Experimentally, MgZnO2 (alloy, P63mc) has a band gap of 4.5 eV (film). GW (G0W0@PBE) gives trigonal MgZnO2 (P3m1, No. 156) (+1.5% biaxial (0001) strain at constant perpendicular cell length) a calculated smallest direct gap of 3.585 eV.

PBE0 predicts that rhombohedral GeSb2S4 (R3m, No. 160) (remark: doubtful: the step to a band edge, which was taken from another method's bands, may not hold here) has a calculated smallest direct gap of 0.620 eV.